Computed values

formula  space group  theory  result  expt.
tetragonal BaCu2S2  I4/mmm  DFT-PBE  atomic volume 19 A^3/atom  BaCu2S2 (Pnma): volume = 19.67 Å³/atom (diffraction)
monoclinic barium difluoride (BaF2)  P21/m  DFT-HSE06  computed smallest direct gap 8.16 eV; volumetric mass density 5.02 g/cm3; energy relative to the most stable decomposition products 47 meV per atom  BaF2 (Fm-3m): smallest direct gap = 11.0 eV (far-UV reflectance), density = 4.89 g/cm³ (printed as specific gravity)